{"formula": "Ba₂CsO₆I", "sg": "R3", "xc": "PBEsol", "C44 [GPa]": 15.11, "frequency of the highest optical mode at Γ in the computed cell [cm^-1]": 664.0, "Poisson's ratio (Voigt–Reuss–Hill average)": 0.319, "longitudinal wave speed cL in a polycrystal [km/s]": 3.611, "transverse sound velocity vt of the polycrystalline aggregate [km/s]": 1.862, "ΘD (elastic) [K]": 229.0}
{"formula": "LaBiTiAlO6", "sg": "R3", "xc": "MACE-MPA-0 (machine-learned potential)", "C44 [GPa]": 59.34, "Poisson's ratio (Voigt–Reuss–Hill average)": 0.350, "longitudinal wave speed cL in a polycrystal [km/s]": 5.531, "transverse sound velocity vt of the polycrystalline aggregate [km/s]": 2.659, "ΘD (elastic) [K]": 389.3}
{"formula": "Zr2AuAg", "sg": "P4/mmm", "case": "on the lattice of Zr2AuZn", "xc": "AM05", "theoretical E_gap [eV]": 0.00}
{"formula": "AgKSe", "sg": "Cmcm", "xc": "HSE06", "formation enthalpy [eV per atom]": -0.78}
{"formula": "AgAlSn", "sg": "F-43m", "xc": "PBEsol", "volume [Å^3/atom]": 21.5}
{"formula": "Ag₅Pd", "sg": "P2/m", "xc": "EAM (force field)", "volume [Å^3/atom]": 16.6}
{"formula": "NaBSiS4", "sg": "I-4", "xc": "DD-RSH-CAM", "theoretical lowest direct bandgap [eV]": 5.220}
{"formula": "cesium hexafluoroiodate(V)", "sg": "R-3", "case": "+2% biaxial strain parallel to (10-10)", "xc": "PBEsol", "min. optical phonon freq. at Γ (imag. as negative) [cm^-1]": 19.27, "relative permittivity εr (electronic contribution, averaged over directions)": 2.303, "n∞ (orientational average)": 1.518}
{"formula": "BeHg4Se5", "sg": "I-4", "case": "+2% biaxial strain in the (001) plane, other dimensions held", "xc": "PET-OMAD-S (machine-learned potential)", "strain energy [meV atom⁻¹]": 6.991, "mean in-plane normal stress in the tension-positive convention [GPa]": 2.076}
{"formula": "Al₃AuRu₂", "sg": "P4/mmm", "xc": "PBEsol", "C33 [GPa]": 330.6, "C44 [GPa]": 90.30, "direction-averaged ωp [eV]": 5.181, "intraband plasma energy for polarisation parallel to the basal plane [eV]": 5.614, "unscreened plasma frequency along c [eV]": 4.184, "orientationally averaged ρλ figure of merit [10⁻¹⁶ Ω m²]": 14.98}
{"formula": "ordered Sn₀.₃₇₅Si₀.₁₂₅Ge₀.₅", "sg": "P-43m", "xc": "LDA", "volume [Å^3/atom]": 26.2}
{"formula": "rock-salt gallium mononitride", "experiment": "GaN (P63mc): volume = 11.52 Å³/atom (diffraction)", "xc": "GFN1-xTB (tight binding)", "volume [Å^3/atom]": 11.0}
{"formula": "ZrKO₃", "sg": "C2/m", "xc": "TM", "volume [Å^3/atom]": 14.5}
{"formula": "CoYF₆", "sg": "R-3", "case": "constrained to the InCoF₆ lattice", "xc": "MACE-MPA-0 (machine-learned potential)", "remark": "without LO-TO splitting", "maximum zone-center phonon frequency (no LO-TO splitting) [cm^-1]": 507}
{"formula": "BaLi₄As₂", "sg": "R-3m", "xc": "PBEsol", "remark": "doubtful", "static εr": 20.1}
{"formula": "Ga₃Ir₄Si", "sg": "P4/mmm", "xc": "PET-OMat-S (machine-learned potential)", "remark": "without LO-TO splitting", "maximum zone-center phonon frequency (no LO-TO splitting) [cm^-1]": 408}